C5H10Cl3MoO2 (P-1): theory against experiment

Volume. Calculations give 11.78 Å³/atom with r²SCAN+rVV10. In the lab it is 12.16 Å³/atom (100 K, diffraction).